First-principles data

At the HSE03 level, Cs5AuCl4 [C2/m] shows a computed smallest direct gap of 3.899 eV.
At the r²SCAN level, Cd2Zn4S2TeSe3 [Cm] (+1% uniaxial strain along [001]) shows a mean electron effective mass of 0.13 m_e.
According to PET-OMat-S (machine-learned potential), the Cr-W-Ni compound CrWNi₁₀ [Cm] has a bulk modulus of 207 GPa.
At the AM05 level, the Ag-Au-In compound Ag₂AuIn [P4/mmm] shows a density of states within about 0.2 eV of the Fermi level of 0.279 states/eV per atom and a mean Fermi velocity of 12.57 10⁵ m/s.
According to rev-vdW-DF2, tantalum cobalt selenide (TaCoSe₂) [P2₁/c] (external pressure of 6 GPa) has a density of states within about 0.4 eV of the Fermi level of 0.684 states/eV per atom.
According to r²SCAN, Ta₂HfSiC₄ [P3m1] has a density of states within about 0.2 eV of the Fermi level of 0.180 states/eV per atom.
At the r²SCAN level, silver platinum boride (AgPtB) [P-3m1] (-2% uniaxial strain parallel to [11-20]) shows a mean transverse strain of 1.288 %.
At the SevenNet-l3i5 (machine-learned potential) level, AlIn₆As₆Sb [R3m] shows a volume of 29.7 Å³/atom.
At the HSE level, TaRh5 [Cmmm] (+1% biaxial strain in the (010) plane, other dimensions held) shows a computed band gap of 0.00 eV.
According to GGA-PBEsol, IrSn [Cmcm] has a volume of 19.2 Å³/atom. Experiment gives IrSn (P63/mmc) a volume of 19.05 Å³/atom (diffraction).
According to HSE, scheelite SrWO4 [I41/a] has a computed smallest direct gap of 6.086 eV.
At the PBEsol+DMFT level, vanadium(IV) oxide(R) (under +0.75% shear between [110] and [001]) shows a largest lasting moment of a d shell in the paramagnet of 0.709 μB, a largest instantaneous moment of a d shell of 1.595 μB and a mass enhancement of the quasiparticles of 2.050.